Simulation summary

crystal  symmetry  system  observed  functional  remark  computed band gap [eV]
In2GaAlAs4  R3m  -  -  r²SCAN  -  0.44
PbSe  P21/m  at 1.5 GPa  PbSe (phase not stated) at ambient pressure: band gap = 0.27 eV (300 K, at L point)  DFT-LDA  -  0.00
AgPdSn  R-3m, No. 166  -  -  HSE  -  0.00
ordered ZnSi0.75Ge0.25N2  P1, No. 1  at 1.5 GPa  -  HSE  -  4.62
BiPO4  Cmcm, No. 63  -  BiPO4 (P21/c): band gap = 3.87 eV (powder, diffuse reflectance)  GGA-PBEsol  -  3.77
HfTa5Sn2  P-4m2, No. 115  -  -  mBEEF  -  0.00
Hg3SSe2  P3m1, No. 156  -2.4% uniaxial strain along [11-20]  -  PBE0  doubtful: the k-mesh, or the interpolation on it, may be too coarse  0.38
Cu4ZrTe4  I-42m, No. 121  on the lattice of Cu4TiTe4  -  HSE  -  1.86
MgTe  Fm-3m  -  MgTe (phase not stated): band gap = 3.6 eV  GAM  -  0.33
Mg2CaBN3  P63/mmc, No. 194  -1.5% biaxial strain in the (0001) plane  -  vdW-DF-cx  -  0.00
BTe  Fmm2, No. 42  -  -  DFT-LDA  -  1.14
Co3Al2Si  P4/mmm, No. 123  -  -  HSE  -  0.00
YTeO  Cmce, No. 64  -  -  SG4  -  0.00
Na2Pt2P2S7O  Cm, No. 8  -  -  HSE  -  2.72
ordered Ge0.5Si3.5C  R3m, No. 160  -3% biaxial strain in the (0001) plane  -  HSE03  -  0.00
CoGe  P6/mmm, No. 191  -  CoGe (P213): band gap = 0 eV (metallic, no gap)  GGA-PBEsol  -  0.00
ordered Mg0.5Zn0.5Se0.5Te0.5  R3m, No. 160  -  -  HSE  -  2.48
InGa3NP2As  Pmm2, No. 25  -  -  HSE  -  0.66
K2TeBr4I2  I4/m, No. 87  +3% biaxial strain in the (001) plane  -  TPSSh  -  2.37
ordered LaHf0.75Zr0.25Ge  C2/m, No. 12  -  -  r²SCAN  -  0.00
CdCo2O3  P3m1  -  -  LDA+U  not the ground state  0.00
NbPd6Sb  P4/mmm, No. 123  -  -  optB88-vdW  -  0.00
AuPd3  I4/mmm  on the lattice of AuCu3  -  r2SCAN+D3(BJ)  -  0.00
CaHfO3  Imma, No. 74  -  -  vdW-DF-cx  -  4.00
Cu2TeBr6  R-3  -2.4% uniaxial strain along [1-100]  -  M05  -  3.54
Ti6Ga2C  P-62m  -  -  HSE  -  0.00
CaZr2Pt3  P4/mmm, No. 123  -  -  HSE12s+SOC  -  0.00
ordered MgIn0.5Al1.5O4  R-3m, No. 166  -  -  mBEEF  -  4.47
WMoGa  I4mm  -  -  HSE  -  0.00
SrCa2Ag  P4mm  -  -  TM  -  0.00
CuGaC4P3N  R3m  -  -  DD-r2SCANH  -  5.29
Sc2RuIr  P4/mmm, No. 123  on the lattice of Sc2RuNi  -  GGA-PBEsol  -  0.00